DFT results

Measurements on Pt (Fm-3m) find a volume of 15.08 Å³/atom (diffraction). cubic platinum (Fm-3m, no. 225) was studied in RPBE, where its average volume per atom equals 16 Å3/atom.

cubic ordered MgSe₀.₇₅S₀.₂₅ (Pm-3m, no. 221) was studied in DFT-PBE, where its average volume per atom equals 20 Å3/atom.

HfSnSe4 (P-3m1) (at 3 GPa) was studied in DFT (LDA), where its average volume per atom equals 22 Å3/atom.

Within MACE-MPA-0 (machine-learned potential), tetragonal La₂PbSnO₆ (lanthanum lead tin oxide) (P4/mmm, no. 123) is found to have an average volume per atom of 16 Å3/atom.